Crystal  Symmetry  Case  Functional  Remark  Result  observed
Pt<sub>2</sub>ZrS<sub>2</sub>Se<sub>4</sub>  Cm, no. 8  -  TASK  doubtful  m<sub>e</sub>* 0.87 m0  -
V2AuS4  Imm2  -  r2SCAN  -  lattice parameter a 3.204 Å; b 14.91 Å; unit-cell edge length c 5.564 Å  -
Ga<sub>2</sub>Zn<sub>2</sub>Y  I4/mmm, no. 139  -  SevenNet-0 (machine-learned potential)  -  mean atomic volume 18.7 Å^3/atom  -
Cu<sub>2</sub>GeS<sub>3</sub> (copper germanium sulfide)  Imm2, no. 44  -  HSE06  -  electronic density of states near the Fermi level (within about 0.4 eV) 0.012 states/eV per atom  -
Ga<sub>2</sub>Pd<sub>2</sub>ScLa (10-10)  P-3m1, no. 164  7.7 Å thick  HSE06  doubtful: it includes the strain energy of another functional's geometry  surface energy per unit area 1.34 J m-2  -
Fe<sub>9</sub>Nb<sub>2</sub>La  C2/m, no. 12  point defect Ta<sub>Nb</sub>, 1 in every 6 substituted  r2SCAN  -  electronic density of states near the Fermi level (within about 0.4 eV) 0.768 states/eV per atom; spin polarization near E<sub>F</sub> -9.40 %; total spin magnetic moment of the cell 55.95 μB; maximum atom-resolved spin moment 2.720 μB  -
SnSi<sub>10</sub>C  Pm, no. 6  -  r2SCAN  -  lattice parameter a 6.610 Å; b 3.760 Å; unit-cell edge length c 9.292 Å  -
InAgSTe  I2<sub>1</sub>2<sub>1</sub>2<sub>1</sub>, no. 24  point defect Pb<sub>In</sub>, 1 in every 8 substituted  r2SCAN  -  lattice parameter a 6.096 Å; b 6.321 Å; unit-cell edge length c 12.16 Å; doped-site bond distance d<sub>avg</sub>, averaged over the 4 nearest neighbours 2.859 Å; relative change in mean atomic volume 1.231 %  -
gamma-potassium carbonate  -  -  HISS  -  theoretical widest gap in the density of states around E<sub>F</sub> 6.732 eV; theoretical occupied-unoccupied gap 6.732 eV  -
Al<sub>4</sub>CoGd<sub>2</sub>Ge<sub>2</sub> (100)  I4/mmm, no. 139  4.1 Å thick  r2SCAN  doubtful: it includes the strain energy of another functional's geometry  surface energy per unit area 1.45 J m-2  -
HgMgSe<sub>2</sub>  C2/c, no. 15  -  PBEsol  -  hole effective mass m<sub>h</sub>* harmonically averaged over directions 0.528 m0  -
wolframite-type zinc molybdate  -  point defect Ti<sub>Zn</sub>, 1 in every 4 substituted  HSE06  -  ΔE<sub>sub</sub> -3.58 eV  -
MoNb (311)  Fd-3m, no. 227  7.7 Å thick  optB88-vdW  -  electronic density of states near the Fermi level (within about 0.2 eV) 1.006 states/eV per atom  -
CaP<sub>2</sub>N<sub>4</sub>  Cc, no. 9  point defect Mo<sub>P</sub> (site 2 of 2), 1 in every 8 substituted  r²SCAN+D3(BJ)  -  ΔE<sub>sub</sub> 2.66 eV  -
GaHg<sub>2</sub>CuSe<sub>4</sub>  I-4, no. 82  point defect Zn<sub>Ga</sub>, 1 in every 5 substituted  AM05  -  theoretical occupied-unoccupied gap 0.000 eV  -
Ir<sub>2</sub>Fe  P-3m1, no. 164  -  PBEsol  -  C<sub>12</sub> 181.6 GPa; C<sub>13</sub> 140.3 GPa; C<sub>33</sub> 587.4 GPa; C<sub>44</sub> 161.9 GPa; maximum atom-resolved spin moment 2.368 μB; Poisson's ratio ν<sub>H</sub> in the Hill approximation 0.239  -
AgPd<sub>2</sub>Mg  P4/mmm, no. 123  point defect Ag<sub>Mg</sub><sup>0</sup>, pure-element reservoirs, 32-atom supercell  rev-vdW-DF2  doubtful: it includes the strain energy of another functional's geometry  defect formation energy 1.69 eV  -
LiMoOsAl  F-43m  -  HSE06  -  electronic density of states near the Fermi level (within about 0.4 eV) 0.100 states/eV per atom  -
Nb6MoRu  Pm-3  Ta substituting for Nb, 1 in 24  OFR2  -  electronic density of states near the Fermi level (within about 0.4 eV) 0.999 states/eV per atom  -
AlZn<sub>7</sub>Sr<sub>2</sub>  C222, no. 21  point defect Ba<sub>Sr</sub>, 1 in every 6 substituted  r2SCAN  -  electronic density of states near the Fermi level (within about 0.4 eV) 0.451 states/eV per atom  -
TiCu<sub>3</sub>LiTe<sub>4</sub>  P-43m, no. 215  point defect Cd<sub>Li</sub>, 1 in every 4 substituted  HISS  doubtful  theoretical widest gap in the density of states around E<sub>F</sub> 0.765 eV  undoped TiCu3LiTe4 (P-43m): band gap = 1.34 eV (powder, diffuse reflectance)
AuIn  P63/mmc  Hg substituting for In, 1 in 16  r2SCAN  -  lattice parameter a 4.321 Å; unit-cell edge length c 5.538 Å; doped-site bond distance d<sub>avg</sub>, averaged over the 6 nearest neighbours 2.903 Å; relative change in mean atomic volume 0.109 %  -
La5Ag2Sn  I4/mcm  Y substituting for La (12-fold site), 1 in 20  PBEsol  -  electronic density of states near the Fermi level (within about 0.4 eV) 1.287 states/eV per atom  -
Nb<sub>3</sub>CN<sub>2</sub>  Cmc2<sub>1</sub>, no. 36  point defect N<sub>C</sub><sup>0</sup>, pure-element reservoirs, 24-atom supercell  revTPSS  doubtful: it includes the strain energy of another functional's geometry  defect formation energy -1.17 eV  -
K<sub>2</sub>MgH<sub>4</sub>Cr<sub>2</sub>O<sub>10</sub>  P-1, no. 2  point defect S<sub>O</sub> (site 2 of 5), 1 in every 20 substituted  HSE06  -  theoretical widest gap in the density of states around E<sub>F</sub> 3.255 eV; theoretical occupied-unoccupied gap 3.255 eV  -
InTa<sub>4</sub>C<sub>2</sub>As  P-6m2, no. 187  point defect V<sub>As</sub><sup>0</sup>, 32-atom host supercell  HSE06  -  electronic density of states near the Fermi level (within about 0.4 eV) 0.317 states/eV per atom  -
Sn2O3  R-3  sheet, 1 layer  optB86b-vdW  -  VBM depth below vacuum 5.72 eV  -
In<sub>3</sub>Sc<sub>2</sub>YTe<sub>6</sub>  C2/m, no. 12  -  optB88-vdW  -  theoretical occupied-unoccupied gap 0.000 eV  -
rock salt yttrium monosulfide  -  -  mBEEF  doubtful: it includes the strain energy of another functional's geometry  formation energy -2.16 eV per atom  -
AlSi2O6  C222  Ga substituting for Al, 1 in 4  PBEsol  -  ΔE<sub>sub</sub> 3.21 eV  -
Cu<sub>3</sub>RuY<sub>4</sub>  -  (110)-cut slab, approx. thickness 7 Å, Zn instead of the outermost Cu  r2SCAN  doubtful  electronic density of states near the Fermi level (within about 0.2 eV) 0.906 states/eV per atom  -
Si<sub>3</sub>CSn<sub>2</sub>  Cm, no. 8  point defect V<sub>Si</sub><sup>0</sup> (site 3 of 3), 36-atom host supercell  PBEsol  -  electronic density of states near the Fermi level (within about 0.4 eV) 0.216 states/eV per atom  -